Task: estimate the r²SCAN+rVV10 result for tetragonal SnVO$_{3}$ (P4mm).
Answer: volume 13 Å³ per atom

Task: estimate the r²SCAN+D4 result for hexagonal zinc carbodiimide (P6$_{3}$/mmc).
Answer: volume 10 Å³ per atom
Measurements on ZnCN2 (I-42d) find a volume of 13.16 Å³/atom (293 K, diffraction).

Q: What does r²SCAN+U give for monoclinic MnThI$_{6}$ (C2/m)?
A: The volume is 50 Å³ per atom.

Q: What does DFT-r2SCAN give for Al2GeO4(OH)2 (C2/c)?
A: The volume is 9 Å³ per atom.

Task: estimate the DFT-r2SCAN result for tetragonal Na$_{3}$Pb$_{5}$ (I4$_{1}$22).
Answer: volume 29 Å³ per atom

Q: What does DFT-PBE give for enargite-type copper(I) tetrathiophosphate?
A: The volume is 18 Å³ per atom.
When Cu3PS4 (Pmn21) is measured, the volume is 17.52 Å³/atom (diffraction).

Q: What does r²SCAN+rVV10 give for rhombohedral Hf$_{4}$SiAsTe$_{3}$ (R3m)?
A: The volume is 24 Å³ per atom.

Q: What does DFT-PBEsol give for tetragonal ErScCuZn (P4/nmm)?
A: The volume is 19 Å³ per atom.

Q: What does r²SCAN+U give for triclinic K$_{2}$MnP$_{2}$O$_{7}$ (P1)?
A: The volume is 16 Å³ per atom.

Q: What does r²SCANh give for Bi2CoFeO6 (P4mm)?
A: The volume is 13 Å³ per atom.

Task: estimate the r²SCAN+rVV10 result for monoclinic Y$_{2}$BiO$_{3}$Br$_{3}$ (P2$_{1}$/m).
Answer: volume 20 Å³ per atom

Task: estimate the DFT-PBE result for ilmenite-type LiAsO3 (R-3).
Answer: volume 10 Å³ per atom
In the lab, it shows a volume of 9.48 Å³/atom (diffraction).

Task: estimate the r²SCAN+rVV10 result for alpha-osmium tetraphosphide.
Answer: volume 15 Å³ per atom

Q: What does r²SCAN+rVV10 give for orthorhombic arsenious oxide (Fdd2)?
A: The volume is 18 Å³ per atom.
Experiment gives As2O3 (P21/c) a volume of 15.74 Å³/atom (diffraction).

Task: estimate the r²SCANh result for monoclinic ordered Hf$_{0.5}$Ti$_{0.5}$O$_{2}$ (C2/c).
Answer: volume 10 Å³ per atom

Task: estimate the DFT-r2SCAN result for NiZr4S8 (F-43m).
Answer: volume 21 Å³ per atom